Within PET-MAD-S 1.6 (machine-learned potential), zirconium titanium vanadium carbide (ZrTi2VC4) in Pmmm (remark: without LO-TO splitting) is found to have a top optical phonon of 712 cm⁻¹.

Within MACE-MPA-0 (machine-learned potential), BaCaYTaO6 in F-43m (remark: without LO-TO splitting) is found to have a top optical phonon of 824 cm⁻¹.

Within PW91, wurtzite CdSe in P63mc (remark: without LO-TO splitting) is found to have a top optical phonon of 183 cm⁻¹.

Within CHGNet 0.3.0 (machine-learned potential), cubic caesium lead bromide (under uniaxial strain of +2% in the [110] direction) (remark: without LO-TO splitting) is found to have a top optical phonon of 101 cm⁻¹.

Within GFN1-xTB (tight binding), indium gallium aluminum nitride (In3Ga2AlN6) in P3m1 (remark: without LO-TO splitting) is found to have a top optical phonon of 500 cm⁻¹.

indium gallium aluminum phosphide (InGa2Al2P5) in Imm2 was studied in SevenNet-l3i5 (machine-learned potential) (remark: without LO-TO splitting), where its top optical phonon equals 397 cm⁻¹.

ZnIn2S4 (zinc thioindate) in I-4 was studied in GGA-PBEsol (remark: without LO-TO splitting), where its top optical phonon equals 326 cm⁻¹.

Within SevenNet-0 (machine-learned potential), Ti2CN in P4/mmm (at 8 GPa) (remark: without LO-TO splitting) is found to have a top optical phonon of 558 cm⁻¹.

Within SevenNet-l3i5 (machine-learned potential), the Ta-Mo-Os compound Ta2MoOs in Fm-3m (-1.5% equibiaxial strain in (001)) (remark: without LO-TO splitting) is found to have a top optical phonon of 149 cm⁻¹.

vanadium tungsten tantalum carbide (VWTaC3) in P3m1 was studied in PET-OMAD-S (machine-learned potential) (remark: without LO-TO splitting), where its top optical phonon equals 691 cm⁻¹.

A sheet of CaH2O2 was studied in r²SCAN (remark: without LO-TO splitting), where its top optical phonon equals 3878 cm⁻¹.

Within GGA-PBEsol, a nanosheet of ZrSe2 (zirconium(IV) selenide) (ΔL/L_0 = +6% along the in-plane direction orthogonal to a shortest lattice vector, other dimensions clamped) (remark: without LO-TO splitting) is found to have a top optical phonon of 240 cm⁻¹.

ordered InP0.5As0.5 in P-4m2 (+1.6% equibiaxial strain in (110)) was studied in DFT-LDA (remark: without LO-TO splitting), where its top optical phonon equals 300 cm⁻¹.

Within DFT-LDA, ordered Cd0.5Zn0.5Se in P3m1 (remark: without LO-TO splitting) is found to have a top optical phonon of 220 cm⁻¹.

Within SevenNet-l3i5 (machine-learned potential), the Pd-Ni-In compound PdNiIn2 in P21/m (remark: without LO-TO splitting) is found to have a top optical phonon of 189 cm⁻¹.

MgZnSe2 in P3m1 was studied in PBEsol+D3(BJ) (remark: without LO-TO splitting), where its top optical phonon equals 313 cm⁻¹.

Within GGA-PBE, HgCdS2 in P4/mmm (remark: without LO-TO splitting) is found to have a top optical phonon of 244 cm⁻¹.

Within GGA-PBEsol, BaCaHf2O6 in Amm2 (remark: without LO-TO splitting) is found to have a top optical phonon of 787 cm⁻¹.

In the lab, unstrained CuCl (F-43m) shows a highest zone-centre phonon of 173 cm⁻¹ (single crystal, 80 K, Raman). zinc-blende copper monochloride (under uniaxial strain of +1.5% in the [110] direction) was studied in PET-OMAD-S+D3(BJ) (machine-learned potential) (remark: without LO-TO splitting), where its top optical phonon equals 196 cm⁻¹.

WP in P-6m2 was studied in PET-OMat-S (machine-learned potential) (remark: without LO-TO splitting), where its top optical phonon equals 390 cm⁻¹.

copper rhodium oxide (CuRhO2) in I41/amd was studied in PET-OMat-S (machine-learned potential) (remark: without LO-TO splitting), where its top optical phonon equals 469 cm⁻¹.

Within GGA-PBE, ordered Ta0.5Nb0.5P in Imm2 (-0.8% equibiaxial strain in (001)) (remark: without LO-TO splitting) is found to have a top optical phonon of 394 cm⁻¹.

Within optB88-vdW, rock-salt ZrN in Fm-3m (remark: without LO-TO splitting) is found to have a top optical phonon of 477 cm⁻¹.

calcium lead zirconium oxide (CaPbZr2O6) in Amm2 was studied in MACE-MPA-0 (machine-learned potential) (remark: without LO-TO splitting), where its top optical phonon equals 724 cm⁻¹.

ScGaN2 in P3m1 was studied in GGA-PBEsol (remark: without LO-TO splitting), where its top optical phonon equals 618 cm⁻¹.

CdZnSSe in P3m1 (+2% biaxial strain in the (0001) plane, other dimensions held) was studied in GGA-PBE (remark: without LO-TO splitting), where its top optical phonon equals 252 cm⁻¹.

fluorite-type cobalt disilicide was studied in GGA-PBE (remark: without LO-TO splitting), where its top optical phonon equals 332 cm⁻¹.

Within PET-OMAD-S (machine-learned potential), B3NPAs in P3m1 (remark: without LO-TO splitting) is found to have a top optical phonon of 950 cm⁻¹.

Within GGA-PBEsol, ordered Ta0.8Nb0.2C in P-6m2 (remark: without LO-TO splitting) is found to have a top optical phonon of 684 cm⁻¹.

zinc copper oxide (ZnCuO2) in P4/mmm was studied in SevenNet-l3i5 (machine-learned potential) (remark: without LO-TO splitting), where its top optical phonon equals 707 cm⁻¹.

the Nb-W compound NbW in Cmmm (constrained to the VW lattice) was studied in GGA-PBEsol (remark: without LO-TO splitting), where its top optical phonon equals 313 cm⁻¹.

Within MACE-MPA-0 (machine-learned potential), the Pd-Au-Ag-Sn compound PdAuAgSn in R-3m (remark: without LO-TO splitting) is found to have a top optical phonon of 139 cm⁻¹.